DFT results

At the r2SCAN+rVV10 level, the (010) surface of Hg4SeS3 (Pmn2_1, no. 31) shows a surface formation energy of 0.3 J/m2. According to r2SCAN+U, A-site-ordered perovskite NdCu3Fe4O12 (remark: 4f moments left out) has a largest atom-resolved magnetic moment of 3.91 μ_B, a magnetization of 0.00 T and an energy advantage of parallel spin alignment over the best alternative arrangement of -192 meV per magnetic atom. According to r2SCAN+rVV10, the (11-20) surface of CdInSbTe (R3m, no. 160) has an IP of 5.1 eV. According to DFT-r2SCAN, the hafnium germanide Hf5Ge3 (P6_3/mcm, no. 193) has a K_0 of 141 GPa. At the HSEsol level, the Sr-Zn-Sn compound Sr2Zn3Sn6 (Cmcm, no. 63) shows a D_calc of 6.52 g cm⁻³ and a ΔE vs. competing phases of 4 meV atom⁻¹. At the the RPA on the bulk modulus (on r2SCAN's orbitals) level, half-Heusler TaCoSn (F-43m) shows a B_RPA of 174 GPa. According to HSE06+D3, As16S17 (P1, no. 1) has a computed E_gap of 2.4 eV. According to DFT-r2SCAN, the Mg-Pd-Pt compound Mg8Pd2Pt (Immm, no. 71) has a net magnetization of 0.0 μB/atom. At the r2SCAN+U level, the calcium vanadium oxide CaV3O6 (P4_2/nmc, no. 137) shows an E_form of -2.7 eV per atom. According to DFT-r2SCAN, chromium(III) telluride (P-31c, no. 163) has a shear modulus of 29 GPa and an E of 71 GPa. According to DFT-r2SCAN, gallium arsenide has a mean atomic volume of 23 Å^3/atom. Measurements on it find a volume of 22.59 Å³/atom (diffraction). According to r2SCAN+rVV10, barium metasilicate (Pnma, no. 62) has an E_form of -3.3 eV per atom. In the lab, BaSiO3 (P212121) shows a formation enthalpy of -388.7 kcal/mol, or -3.371 eV/atom (298 K). According to DFT-r2SCAN, the zirconium tantalum gallium nitride Zr3TaGa2N2 (P3m1, no. 156) has a net magnetization of 0.0 μB/atom. According to DFT-r2SCAN, the scandium gallium oxide Sc4Ga2O9 (P2_1/c, no. 14) has a computed E_gap of 4.4 eV. At the r2SCAN+rVV10 level, the (111) surface of Si2(CN2)N2 (Aea2) (remark: may be polar) shows a surface formation energy of 1.8 J/m2. According to DFT-r2SCAN, the (01-12) surface of cobalt trifluoride (R-3c, no. 167) (remark: may be polar) has a surface formation energy of 0.7 J/m2. At the DFT-r2SCAN level, potassium tetrafluoroargentate(III) (I4/mcm, no. 140) shows an E_form of -1.9 eV per atom. According to DFT-r2SCAN, zirconium thallium carbide MAX phase has a Fermi-level density of states normalized to its average on the fuller side of 0.41 and an avg. density of states g(E) (fuller side) of 0.68 per eV per atom. At the r2SCAN+rVV10 level, Ca2Mg2As2O (I4/mmm, no. 139) shows a computed E_gap of 1.4 eV. According to diffusion Monte Carlo on cohesion (with LDA's fixed nodes), BaSrSiO4 (P2_1/m, no. 11) has an E_coh (DMC) of 5.99 eV per atom. According to DFT-r2SCAN, the cadmium zinc sulfide Cd2ZnS3 (Imm2, no. 44) has an E_form of -0.9 eV per atom. According to DFT-r2SCAN, MgGa2GeN4 (I-42m, no. 121) has a shear modulus of 101 GPa and an E of 254 GPa. According to DFT-r2SCAN, the (113) surface of calcium rhodium phosphide CaRh5P3 (Cmcm, no. 63) has a work function Φ of 4.3 eV. According to DFT-r2SCAN, the zirconium nickel phosphide Zr6Ni20P13 (P-6, no. 174) has a net magnetization of 0.0 μB/atom. According to DFT-r2SCAN, the (213) surface of chalcopyrite zinc tin arsenide has a surface formation energy of 0.8 J/m2. At the DFT-r2SCAN level, the nickel oxide Ni5O6 (C2/m, no. 12) shows a largest atom-resolved magnetic moment of 1.56 μ_B, a magnetization of 0.00 T and an energy advantage of parallel spin alignment over the best alternative arrangement of -89 meV per magnetic atom. According to r2SCAN+rVV10, the Tl-In-Bi compound TlIn3Bi4 (P-43m, no. 215) (without spin polarization) has a K_0 of 32 GPa. At the DFT-r2SCAN level, Ca2(CO3)F2 (Pbcn, no. 60) shows a shear modulus of 36 GPa and an E of 95 GPa. At the DFT-r2SCAN level, the sodium calcium aluminum fluoride Na2Ca3Al2F14 (I2_13, no. 199) shows a D_calc of 3.04 g cm⁻³, a ΔE vs. competing phases of 0 meV atom⁻¹ and an atomisation energy per atom of 5.22 eV per atom. As measured, it has a density of 2.974 g/cm³ (verneite, from unit cell and empirical formula of natural sample, X-ray density). According to DFT-r2SCAN, the titanium tantalum boride Ti2Ta3B6 (Cmmm, no. 65) has a D_calc of 10.27 g cm⁻³, a ΔE vs. competing phases of 26 meV atom⁻¹, an atomisation energy per atom of 7.34 eV per atom and a density of states at the Fermi energy of 0.18 per eV per atom. At the DFT-r2SCAN level, Ga2Si2O7 (C2/c, no. 15) shows a K_0 of 129 GPa. At the r2SCAN+U+rVV10 level, the (11-1) surface of CrTcOF5·4H2O (P2_1, no. 4) shows a surface formation energy of 0.5 J/m2.